DFT results

MgTaO3 [Pm-3m] was studied in PBE, where its mass per unit volume equals 6.572 g/cm3, its mean nearest-neighbor separation equals 2.166 Å, its unit cell dimension a equals 4.000 Å and its mean bond length between the Mg site and its 12 nearest neighbours equals 2.828 Å.
Within PBE, HfTa$_2$NbN$_4$ [No. 65] (P = 4.5 GPa) is found to have a D(E) averaged from about 0.2 eV below to about 0.2 eV above E$_F$ of 0.378 states/eV per atom.
Within LDA, In$_4$ClI$_3$ [No. 156] is found to have a min. optical phonon freq. at Γ (imag. as negative) of 15.70 1/cm.
Within Stillinger-Weber (force field), alpha-GaN (+3% biaxial strain in (11$\bar{2}$0), no Poisson relaxation) is found to have a min. optical phonon freq. at Γ (imag. as negative) of 169.7 1/cm.
tetragonal MoSi$_2$ was studied in CHGNet 0.3.0 (machine-learned potential), where its average volume per atom equals 14 A^3/atom. Measurements on it find a volume of 13.42 Å³/atom (diffraction).
AgAsSe$_2$ [No. 166] (P = 1 GPa) was studied in r2SCAN, where its volumetric change equals -1.335 %.
Within WC, Sc$_3$InN$_4$ [No. 166] ([1$\bar{1}$00] axis strained uniaxially by -1.5%) is found to have an average volume per atom of 12 A^3/atom.
MgS [No. 186] (-1.5% (11$\bar{2}$0) biaxial strain) was studied in LDA, where its hole effective mass m$_h$* harmonically averaged over directions equals 0.631 m_0, its elastic strain energy equals 2.595 meV per atom and its average of the two in-plane principal stresses (tension taken as positive) equals -1.107 GPa.
WMoN$_2$ [No. 156] was studied in AM05 (remark: without LO-TO splitting), where its highest phonon wavenumber at q = 0 (without LO–TO splitting) equals 755 1/cm.
Within SevenNet-l3i5 (machine-learned potential), RbLaSn$_2$O$_6$ [No. 121] is found to have a heat of formation of -2.0 eV atom⁻¹.
Within GLLB-SC, Mg$_3$Zn$_2$CdS$_3$Se$_3$ [No. 157] is found to have an average electron effective mass of 0.19 m_0.
Within PBE, normal spinel Mg2TiO4 [Fd-3m] (at 10 GPa) is found to have an average volume per atom of 10 A^3/atom.
GaAl$_2$H$_9$ [No. 164] was studied in PET-MAD-S 1.6 (machine-learned potential), where its Voigt–Reuss–Hill shear modulus equals 44.56 GPa, its polycrystalline Young's modulus (Hill) equals 107.3 GPa, its elastic stiffness c11 equals 116.5 GPa, its elastic stiffness c12 equals 26.61 GPa, its elastic stiffness c13 equals 38.47 GPa and its elastic stiffness c33 equals 104.7 GPa.
Within rev-vdW-DF2, Al$_2$PAs [No. 115] (remark: without LO-TO splitting) is found to have a highest phonon wavenumber at q = 0 (without LO–TO splitting) of 404 1/cm.
PtFe [No. 123] was studied in PBEsol, where its average volume per atom equals 13 A^3/atom.
Within PBEsol, theta-Al$_2$O$_3$ [No. 12] (-3% biaxial strain in (001), no Poisson relaxation) is found to have a mean nearest-neighbor separation of 1.766 Å, a shortest O nearest-neighbour distance of 1.738 Å and a maximum first-shell bond length around oxygen of 1.938 Å.
Within AM05, MnPdCo$_2$Ni$_4$ [No. 25] is found to have a calculated energy gap of 0.0 eV.
Within PBEsol, IrCoAl$_4$ [No. 123] is found to have a heat of formation of -0.5 eV atom⁻¹.
Within MACE-MPA-0 (machine-learned potential), trigonal K$_2$GeF$_6$ is found to have a min. optical phonon freq. at Γ (imag. as negative) of 57.09 1/cm.
MnSe [No. 26] ([100] axis strained uniaxially by -1%) was studied in LDA, where its maximum first-shell bond length around selenium equals 2.415 Å and its average lateral strain equals 0.370 %.
Within RPBE, TiGe [No. 225] is found to have a heat of formation of -0.4 eV atom⁻¹.
CdZnSe$_2$ [No. 186] (+3% (0001) biaxial strain) was studied in Stillinger-Weber (force field) (remark: without LO-TO splitting), where its highest phonon wavenumber at q = 0 (without LO–TO splitting) equals 305 1/cm.
Within MACE-MPA-0 (machine-learned potential), TeO$_2$ [No. 136] is found to have a min. optical phonon freq. at Γ (imag. as negative) of -305.7 1/cm.
Within HSE06@PBE, B1 AgCl (P = 1 GPa) is found to have a calculated energy gap of 2.3 eV. In experiments on AgCl (Fm-3m) at ambient pressure, the band gap is 3.0 eV.
WMoSe$_3$Te [No. 156] (+1% (0001) biaxial strain) was studied in PET-MAD-S 1.6+D3(BJ) (machine-learned potential), where its elastic strain energy equals 2.427 meV per atom and its average of the two in-plane principal stresses (tension taken as positive) equals 1.758 GPa.
ScAlN$_2$ [No. 166] (+1% (11$\bar{2}$0) biaxial strain) was studied in PET-OMat-S (machine-learned potential), where its average volume per atom equals 10 A^3/atom.
SnSi$_2$Ge$_3$ [No. 119] was studied in PBE (remark: doubtful: the gap is so narrow that the bands may be crossed or inverted), where its calculated energy gap equals 0.1 eV.
GaYN2 [R3m] was studied in GW (G0W0 from PBE), where its calculated E$_g$^dir equals 2.141 eV.
ScGeSe$_2$I [No. 119] (-2.4% biaxial strain in (001), no Poisson relaxation) was studied in LDA, where its calculated energy gap equals 0.7 eV.
Within PBEsol, NbTiO$_4$ [No. 123] ([001] axis strained uniaxially by +1.6%) is found to have a D(E) averaged from about 0.2 eV below to about 0.2 eV above E$_F$ of 0.638 states/eV per atom, a spin polarization near the Fermi level of 92.11 %, a maximum local spin moment of 0.378 Bohr magnetons, an elastic strain energy of 3.932 meV per atom and a uniaxial stress σ (positive in tension) of 8.131 GPa.
Sn$_3$SiGe$_2$ [No. 44] (-2% (001) biaxial strain) was studied in PBEsol, where its unit cell dimension a equals 4.181 Å, its lattice constant b equals 4.206 Å, its length of lattice vector c equals 18.64 Å, its mass per unit volume equals 5.363 g/cm3, its mean nearest-neighbor separation equals 2.567 Å and its shortest Si nearest-neighbour distance equals 2.472 Å.
Within PET-OMat-S (machine-learned potential), HfPtSi$_2$ [No. 26] (-3.6% biaxial strain in (010), no Poisson relaxation) is found to have an elastic strain energy of 42.62 meV per atom and an average of the two in-plane principal stresses (tension taken as positive) of -12.50 GPa.